First-principles data

At the LDA level, Y3GaN4 (space group R-3m) shows a shear modulus (VRH average) of 78.29 GPa, a Hill-averaged Young's modulus of 206.2 GPa, a second-order elastic constant C<sub>11</sub> of 317.1 GPa, a second-order elastic constant C<sub>12</sub> of 145.3 GPa and a second-order elastic constant C<sub>13</sub> of 104.7 GPa.

According to SevenNet-0 (machine-learned potential), Cd<sub>2</sub>SeTe (space group P3m1) has a shear modulus (VRH average) of 9.21 GPa, a Hill-averaged Young's modulus of 25.48 GPa, a second-order elastic constant C<sub>11</sub> of 45.98 GPa, a second-order elastic constant C<sub>12</sub> of 30.90 GPa, a second-order elastic constant C<sub>13</sub> of 28.71 GPa and a second-order elastic constant C<sub>33</sub> of 59.23 GPa.

According to rev-vdW-DF2, alpha-Ge has a shear modulus (VRH average) of 41.21 GPa, a Hill-averaged Young's modulus of 99.50 GPa, a second-order elastic constant C<sub>11</sub> of 98.08 GPa, a second-order elastic constant C<sub>12</sub> of 35.94 GPa, a second-order elastic constant C<sub>44</sub> of 49.78 GPa and a ν<sub>VRH</sub> of 0.207. Measurements on it find a shear modulus of 52 GPa (300 K), a Young's modulus of 132 GPa, a C11 of 128.4 GPa (single crystal, 298 K, adiabatic), a C12 of 48 GPa (diamond), a C44 of 67.1 GPa (single crystal, 298 K) and a Poisson's ratio of 0.278 (diamond cubic, 125 to 375 K).

At the PET-OMat-S (machine-learned potential) level, Cr<sub>4</sub>AlGeC<sub>2</sub> (space group P-6m2) shows a shear modulus (VRH average) of 96.22 GPa, a Hill-averaged Young's modulus of 243.5 GPa, a second-order elastic constant C<sub>11</sub> of 295.0 GPa, a second-order elastic constant C<sub>12</sub> of 89.37 GPa, a second-order elastic constant C<sub>13</sub> of 123.3 GPa and a second-order elastic constant C<sub>33</sub> of 295.1 GPa.

At the rigid-ion Morse (force field) level, rock-salt CaO (space group Fm-3m) shows a shear modulus (VRH average) of 65.91 GPa, a Hill-averaged Young's modulus of 167.2 GPa, a second-order elastic constant C<sub>11</sub> of 269.2 GPa, a second-order elastic constant C<sub>12</sub> of 45.60 GPa, a second-order elastic constant C<sub>44</sub> of 45.59 GPa and a ν<sub>VRH</sub> of 0.268. As measured, it has a shear modulus of 81 GPa, a Young's modulus of 200 GPa (ceramic), a C11 of 222 GPa (298 K), a C12 of 61 GPa (rock-salt, single crystal, 300 K), a C44 of 80.32 GPa (rock salt, 298 K, sound velocities) and a Poisson's ratio of 0.21 (300 K, isotropic average from elastic moduli).

At the PET-OMat-S (machine-learned potential) level, zinc-blende GaAs (space group F-43m) shows a shear modulus (VRH average) of 38.29 GPa, a Hill-averaged Young's modulus of 94.42 GPa, a second-order elastic constant C<sub>11</sub> of 95.18 GPa, a second-order elastic constant C<sub>12</sub> of 40.85 GPa, a second-order elastic constant C<sub>44</sub> of 48.19 GPa and a ν<sub>VRH</sub> of 0.233. Experimentally, it has a shear modulus of 46.6 GPa, a Young's modulus of 116 GPa, a C11 of 118 GPa (zincblende), a C12 of 53.72 GPa (zincblende, single crystal, 298 K, adiabatic), a C44 of 59.4 GPa (zincblende, single crystal, pure) and a Poisson's ratio of 0.24.

At the PET-MAD-S 1.6 (machine-learned potential) level, W2MoO9 (space group Cmmm) shows a shear modulus (VRH average) of 111.0 GPa, a Hill-averaged Young's modulus of 272.6 GPa, a ν<sub>VRH</sub> of 0.229, an aggregate compressional wave velocity V<sub>P</sub> of 7.474 km s⁻¹, a polycrystalline transverse sound velocity of 4.434 km s⁻¹ and a Debye temperature (elastic) of 594.1 K.

At the PET-OMat-S (machine-learned potential) level, In<sub>2</sub>PAs (space group P3m1) shows a shear modulus (VRH average) of 27.57 GPa, a Hill-averaged Young's modulus of 70.25 GPa, a second-order elastic constant C<sub>11</sub> of 90.63 GPa, a second-order elastic constant C<sub>12</sub> of 37.58 GPa, a second-order elastic constant C<sub>13</sub> of 25.50 GPa and a second-order elastic constant C<sub>33</sub> of 107.5 GPa.

According to PBEsol, Ce<sub>2</sub>ZrSe<sub>6</sub> (space group P-3m1) (remark: doubtful) has a shear modulus (VRH average) of 18.62 GPa, a Hill-averaged Young's modulus of 51.40 GPa, a second-order elastic constant C<sub>11</sub> of 119.6 GPa, a second-order elastic constant C<sub>12</sub> of 57.67 GPa, a second-order elastic constant C<sub>13</sub> of 66.08 GPa and a second-order elastic constant C<sub>33</sub> of 67.06 GPa.

According to MACE-MPA-0 (machine-learned potential), Ba<sub>2</sub>ZrNbO<sub>6</sub> (space group P4/mmm) has a shear modulus (VRH average) of 76.98 GPa, a Hill-averaged Young's modulus of 197.5 GPa, a second-order elastic constant C<sub>11</sub> of 284.7 GPa, a second-order elastic constant C<sub>12</sub> of 84.87 GPa, a second-order elastic constant C<sub>13</sub> of 86.00 GPa and a second-order elastic constant C<sub>33</sub> of 279.1 GPa.

According to PET-MAD-S 1.6 (machine-learned potential), YInN<sub>2</sub> (space group R-3m) has a shear modulus (VRH average) of 84.66 GPa, a Hill-averaged Young's modulus of 220.4 GPa, a second-order elastic constant C<sub>11</sub> of 334.8 GPa, a second-order elastic constant C<sub>12</sub> of 121.2 GPa, a second-order elastic constant C<sub>13</sub> of 105.9 GPa and a second-order elastic constant C<sub>33</sub> of 330.1 GPa.

According to LDA, BN (space group P-6m2) has a shear modulus (VRH average) of 97.08 GPa, a Hill-averaged Young's modulus of 236.5 GPa, a second-order elastic constant C<sub>11</sub> of 907.8 GPa, a second-order elastic constant C<sub>12</sub> of 208.2 GPa and a second-order elastic constant C<sub>13</sub> of -0.26 GPa. As measured, BN (zincblende, F-43m) has a shear modulus of 399 GPa (single crystal, Brillouin scattering). As measured, BN (α, P63/mmc) has a Young's modulus of 33.73 GPa (ceramic, 298 K, hot-pressed, perpendicular to pressing direction).

According to MACE-MPA-0 (machine-learned potential), SmLaRh<sub>2</sub>Pt<sub>2</sub> (space group Imm2) has a shear modulus (VRH average) of 43.85 GPa and a Hill-averaged Young's modulus of 119.3 GPa.

According to LDA, Zn<sub>3</sub>CdTe<sub>4</sub> (space group P-43m) has a shear modulus (VRH average) of 19.78 GPa, a Hill-averaged Young's modulus of 52.76 GPa, a second-order elastic constant C<sub>11</sub> of 70.01 GPa, a second-order elastic constant C<sub>12</sub> of 44.31 GPa and a second-order elastic constant C<sub>44</sub> of 26.41 GPa.

According to MACE-MPA-0 (machine-learned potential), CaCd2ZnO4 (space group Cm) has a shear modulus (VRH average) of 20.06 GPa, a Hill-averaged Young's modulus of 55.91 GPa, a largest normal-mode wavenumber at the simulation cell's Brillouin-zone center of 468.4 cm^-1 and a relative energy taking the Pm atomic ordering with 46% unlike-species pairs as zero of -5.500 meV per atom.

At the GFN1-xTB (tight binding) level, GaAlP2 (space group P3m1) shows a shear modulus (VRH average) of 37.41 GPa, a Hill-averaged Young's modulus of 95.00 GPa, a second-order elastic constant C<sub>11</sub> of 123.4 GPa, a second-order elastic constant C<sub>12</sub> of 47.79 GPa, a second-order elastic constant C<sub>13</sub> of 32.66 GPa and a second-order elastic constant C<sub>33</sub> of 145.8 GPa.

According to PET-MAD-S 1.6 (machine-learned potential), Sc<sub>2</sub>InAl<sub>2</sub>N<sub>5</sub> (space group R-3m) has a shear modulus (VRH average) of 151.6 GPa, a Hill-averaged Young's modulus of 370.2 GPa, a second-order elastic constant C<sub>11</sub> of 439.0 GPa, a second-order elastic constant C<sub>12</sub> of 130.3 GPa, a second-order elastic constant C<sub>13</sub> of 89.66 GPa and a second-order elastic constant C<sub>33</sub> of 492.1 GPa.

According to EAM (force field), Co<sub>2</sub>PtCuAl<sub>2</sub> (space group P-4m2) (remark: doubtful: it relaxed to a cell whose proportions differ from the given one's by over 8%) has a shear modulus (VRH average) of 38.31 GPa, a Hill-averaged Young's modulus of 102.6 GPa, a second-order elastic constant C<sub>11</sub> of 163.8 GPa, a second-order elastic constant C<sub>12</sub> of 51.69 GPa, a second-order elastic constant C<sub>13</sub> of 97.19 GPa and a second-order elastic constant C<sub>33</sub> of 142.6 GPa.

At the SevenNet-0 (machine-learned potential) level, Mg<sub>2</sub>SnSiO<sub>6</sub> (space group R3) shows a shear modulus (VRH average) of 78.89 GPa, a Hill-averaged Young's modulus of 202.9 GPa, a second-order elastic constant C<sub>11</sub> of 319.9 GPa, a second-order elastic constant C<sub>12</sub> of 137.2 GPa, a second-order elastic constant C<sub>13</sub> of 76.00 GPa and a second-order elastic constant C<sub>33</sub> of 237.5 GPa.

At the PBEsol level, AlN (space group P6<sub>3</sub>/mmc) (optimized from the NiAs prototype) shows a shear modulus (VRH average) of 188.3 GPa, a Hill-averaged Young's modulus of 452.1 GPa, an energy relative to zinc blende of 245.6 meV per atom, a ν<sub>VRH</sub> of 0.201 and an aggregate compressional wave velocity V<sub>P</sub> of 11.18 km s⁻¹. In experiments on AlN (P63mc), the shear modulus is 131 GPa (ceramic, average over several tests, plate impact tests) and the Poisson's ratio is 0.24 (ceramic, substrate material). In experiments on AlN (hexagonal, P63mc), the Young's modulus is 350 GPa (ceramic, approximate). In experiments on AlN (wurtzite, P63mc), the longitudinal speed of sound is 10127 m/s.

According to MACE-MPA-0+D3(BJ) (machine-learned potential), HfZr<sub>3</sub>O<sub>8</sub> (space group Pm) has a shear modulus (VRH average) of 79.85 GPa, a Hill-averaged Young's modulus of 205.8 GPa, a ν<sub>VRH</sub> of 0.289, an aggregate compressional wave velocity V<sub>P</sub> of 6.362 km s⁻¹, a polycrystalline transverse sound velocity of 3.468 km s⁻¹ and a Debye temperature (elastic) of 501.7 K.

At the AM05 level, CdS (space group P6<sub>3</sub>mc) (same cell size and shape as CdSe) shows a shear modulus (VRH average) of 18.96 GPa, a Hill-averaged Young's modulus of 46.51 GPa, a second-order elastic constant C<sub>11</sub> of 55.97 GPa, a second-order elastic constant C<sub>12</sub> of 17.53 GPa and a second-order elastic constant C<sub>13</sub> of 12.44 GPa. When unstrained CdS (P63mc) is measured, the Young's modulus is 45 GPa and the C11 is 90.7 GPa. When unstrained CdS (greenockite, P63mc) is measured, the C12 is 50.4 GPa (single crystal, 298 K, constant electric field). When unstrained CdS (hexagonal, P63mc) is measured, the shear modulus is 15 GPa (293 K, polycrystal average from single-crystal data) and the C13 is 45.67 GPa (single crystal, 298 K).

At the EAM (force field) level, Fe2CoCu (space group I4/mmm) shows a shear modulus (VRH average) of 40.51 GPa, a Hill-averaged Young's modulus of 110.2 GPa, a largest normal-mode wavenumber at the simulation cell's Brillouin-zone center of 284.9 cm^-1, an energy per atom referenced to the Pmmm atomic arrangement of 0.548 meV per atom, a ν<sub>VRH</sub> of 0.359 and an aggregate compressional wave velocity V<sub>P</sub> of 4.716 km s⁻¹.

According to SevenNet-0 (machine-learned potential), Hg<sub>6</sub>SeS<sub>2</sub>Te<sub>3</sub> (space group P31m) has a shear modulus (VRH average) of 5.96 GPa, a Hill-averaged Young's modulus of 16.96 GPa, a second-order elastic constant C<sub>11</sub> of 44.07 GPa, a second-order elastic constant C<sub>12</sub> of 33.89 GPa, a second-order elastic constant C<sub>13</sub> of 29.65 GPa and a second-order elastic constant C<sub>33</sub> of 52.82 GPa.

According to SevenNet-0 (machine-learned potential), CrMnO<sub>4</sub> (space group Cmmm) has a shear modulus (VRH average) of 52.72 GPa and a Hill-averaged Young's modulus of 143.2 GPa.

According to SevenNet-l3i5 (machine-learned potential), Ge<sub>3</sub>Bi<sub>2</sub>Se<sub>3</sub>Te<sub>3</sub> (space group C2/m) has a shear modulus (VRH average) of 19.37 GPa, a Hill-averaged Young's modulus of 50.46 GPa, a ν<sub>VRH</sub> of 0.303, an aggregate compressional wave velocity V<sub>P</sub> of 3.239 km s⁻¹, a polycrystalline transverse sound velocity of 1.722 km s⁻¹ and a Debye temperature (elastic) of 186.4 K.

According to PET-MAD-S 1.6 (machine-learned potential), L12 LaPd3 (space group Pm-3m) has a shear modulus (VRH average) of 43.73 GPa, a Hill-averaged Young's modulus of 115.2 GPa, a second-order elastic constant C<sub>11</sub> of 162.2 GPa, a second-order elastic constant C<sub>12</sub> of 76.84 GPa, a second-order elastic constant C<sub>44</sub> of 44.44 GPa and a ν<sub>VRH</sub> of 0.318.

According to PET-OMat-S (machine-learned potential), HgZnTe<sub>2</sub> (space group P-4m2) has a shear modulus (VRH average) of 16.98 GPa, a Hill-averaged Young's modulus of 44.20 GPa, a second-order elastic constant C<sub>11</sub> of 63.52 GPa, a second-order elastic constant C<sub>12</sub> of 17.02 GPa, a second-order elastic constant C<sub>13</sub> of 30.46 GPa and a second-order elastic constant C<sub>33</sub> of 50.25 GPa.

According to PBE, rock-salt LaAs (space group Fm-3m) has a shear modulus (VRH average) of 40.05 GPa, a Hill-averaged Young's modulus of 99.84 GPa, a second-order elastic constant C<sub>11</sub> of 150.7 GPa, a second-order elastic constant C<sub>12</sub> of 23.07 GPa and a second-order elastic constant C<sub>44</sub> of 29.05 GPa.

According to MACE-MPA-0 (machine-learned potential), TaWIr<sub>2</sub> (space group P4/mmm) has a shear modulus (VRH average) of 148.8 GPa, a Hill-averaged Young's modulus of 385.9 GPa, a second-order elastic constant C<sub>11</sub> of 582.0 GPa, a second-order elastic constant C<sub>12</sub> of 172.2 GPa, a second-order elastic constant C<sub>13</sub> of 206.6 GPa and a second-order elastic constant C<sub>33</sub> of 515.7 GPa.

According to PET-MAD-S 1.6 (machine-learned potential), Ti<sub>2</sub>WC<sub>2</sub>Si (space group P6<sub>3</sub>mc) has a shear modulus (VRH average) of 118.8 GPa, a Hill-averaged Young's modulus of 296.1 GPa, a second-order elastic constant C<sub>11</sub> of 315.2 GPa, a second-order elastic constant C<sub>12</sub> of 109.4 GPa, a second-order elastic constant C<sub>13</sub> of 147.7 GPa and a second-order elastic constant C<sub>33</sub> of 310.4 GPa.

At the SevenNet-l3i5 (machine-learned potential) level, Pb<sub>2</sub>HfTiO<sub>6</sub> (space group P4mm) shows a shear modulus (VRH average) of 40.90 GPa, a Hill-averaged Young's modulus of 107.9 GPa and a total energy with respect to the P4/mmm structure of -36.10 meV per atom.